Computed values

Task: estimate the r2SCAN result for In2Si2O7 [C2/m] (-2.4% uniaxial strain along [010]) (remark: without LO-TO splitting).
Answer: top zone-centre optical mode 1146 cm^-1
As measured, unstrained In2Si2O7 (C2/m) has a highest zone-centre phonon of 1175 cm⁻¹ (infrared spectroscopy).

Task: estimate the r2SCAN result for LaTiBN [P4/nmm] (at the lattice parameters of LaRuBN).
Answer: electronic DOS in a window of about ±0.2 eV centered on the Fermi energy 0.756 states/eV per atom

Q: What does HSE06 give for Cd4Hg2S3TeSe2 [Cm] (remark: doubtful: it includes the strain energy of another functional's geometry)?
A: The mixing energy relative to Cd4Hg2S3Te3 and Cd4Hg2S3Se3 in the Cm structure is 9.066 meV per atom.

Q: What does r2SCAN give for Zr2TaRu6Zn3 [Cmmm] (remark: without LO-TO splitting)?
A: The top zone-centre optical mode is 240 cm^-1.

Task: estimate the LDA result for ordered In0.5Ga0.5As0.5Sb0.5 [Pmm2] (under uniaxial strain of -4.5% in the [100] direction).
Answer: wavenumber of the lowest-lying optical phonon at the Brillouin zone centre (negative if imaginary) 30.08 cm^-1

Q: What does r2SCAN give for TiRhAs [F-43m]?
A: The harmonic average of the effective mass of holes over crystal directions is 0.543 m_e.

Q: What does PBEsol give for PdSnIn2 [Cmmm]?
A: The E_f is -0.13 eV atom⁻¹.

Q: What does SevenNet-0 (machine-learned potential) give for Al3BSb3As [Amm2]?
A: The Hill shear modulus is 22.22 GPa, the Young's modulus (Voigt–Reuss–Hill average) is 59.79 GPa, the ω_max(Γ) of the simulation cell is 518.2 cm^-1, the mixing energy relative to Al3BSb4 and Al3BAs4 in the Amm2 structure is -45.24 meV per atom, the Poisson's ratio ν_H in the Hill approximation is 0.345 and the empirically estimated Vickers hardness is 3.355 GPa.

Task: estimate the PBEsol result for Li3YSc2S3Te3 [P31m] (-1.6% (10-10) biaxial strain).
Answer: calculated smallest direct gap 1.376 eV

Q: What does BEEF-vdW give for RbAgTe [P4/nmm]?
A: The m_e* is 0.15 m_e.

Task: estimate the PBEsol result for KFePb2O6 [R3] (remark: not the ground state).
Answer: volume per atom 14.2 Å^3/atom

Q: What does GW (G0W0@HSE06) give for CsRbAgSb [Ama2] (-1.5% biaxial strain in the (001) plane)?
A: The calculated bandgap energy is 2.25 eV.

Task: estimate the LDA result for Li2CdI4 [P-42m] (+1.2% (001) biaxial strain).
Answer: volume per atom 33.2 Å^3/atom

Task: estimate the HSE06 result for SiO2 [Ibam].
Answer: calculated smallest direct gap 7.772 eV
Experimentally, SiO2 (P42/mnm) has an optical gap of 8.75 eV (single crystal, 290 K, optical absorption threshold).

Q: What does r2SCAN give for NiAl4Sn [P4/mmm]?
A: The wavenumber of the lowest-lying optical phonon at the Brillouin zone centre (negative if imaginary) is 109.6 cm^-1.

Q: What does HSE06 give for Ga4Al2Sb3P3 [P3m1] (remark: doubtful: the gap is so narrow that the bands may be inverted)?
A: The harmonic average of the effective mass of holes over crystal directions is 0.202 m_e.

Task: estimate the PBEsol result for Sr3Ga2SnSi [Imm2].
Answer: bulk modulus 43 GPa

Q: What does HSE06 give for PdCu2 [C2/m] (at 2 GPa)?
A: The calculated bandgap energy is 0.00 eV.

Task: estimate the SCAN result for K2SrI4 [C2/m] (remark: doubtful: it includes the strain energy of another functional's geometry).
Answer: E_f -1.90 eV atom⁻¹

Q: What does HSE06 give for Fe2PdPtNi4B4 [Amm2]?
A: The magnetic moment is 0.52 μB/atom.

Q: What does r²SCAN-L give for Ni2AuCu [P4/mmm]?
A: The calculated bandgap energy is 0.00 eV.

Task: estimate the r2SCAN result for Nb2IrCo3 [R-3m] (at the lattice parameters of Zr2IrCo3).
Answer: magnetic moment 0.97 μB/atom

Q: What does r²SCAN+D3(BJ) give for Mo3S3Se2Te [Cm]?
A: The E_f is -0.82 eV atom⁻¹.

Q: What does PET-OMat-S (machine-learned potential) give for HfPd2Mn [I4/mmm]?
A: The volume per atom is 16.1 Å^3/atom.

Task: estimate the rev-vdW-DF2 result for CaRuSn [P4/nmm].
Answer: E_f -0.27 eV atom⁻¹

Task: estimate the HSE06 result for ordered Cd0.75Zn0.25Se0.25Te0.75 [R3m] (-2.25% (10-10) biaxial strain).
Answer: calculated smallest direct gap 1.253 eV, E(ε) − E(0) 7.388 meV per atom and average in-plane stress (σ_xx + σ_yy)/2 (tensile > 0) -1.650 GPa

Task: estimate the WC result for LiGeNO [Pmmn].
Answer: calculated smallest direct gap 1.993 eV

Task: estimate the PBEsol result for rhombohedral cadmium metastannate (under uniaxial strain of -0.75% in the [11-20] direction) (remark: doubtful).
Answer: static dielectric constant κ 12.7

Task: estimate the HSE06 result for CsAuZnTe2 [Cmme].
Answer: volume per atom 36.0 Å^3/atom

Task: estimate the LDA result for RbCaH2F [P4/mmm] (under uniaxial strain of +1.6% in the [100] direction).
Answer: mean high-frequency relative permittivity 2.919 and polarization-averaged long-wavelength refractive index 1.708

Task: estimate the HSE06 result for ordered Sn0.25Si0.75 [P-6m2] (at the lattice parameters of GeSi3).
Answer: calculated bandgap energy 0.00 eV

Task: estimate the PBEsol+DMFT result for NiAl2 [Fm-3m].
Answer: largest persistent d-electron local moment in the paramagnet 0.016 Bohr magnetons, largest instantaneous d-shell magnetic moment 0.925 Bohr magnetons and quasiparticle mass renormalization 1.059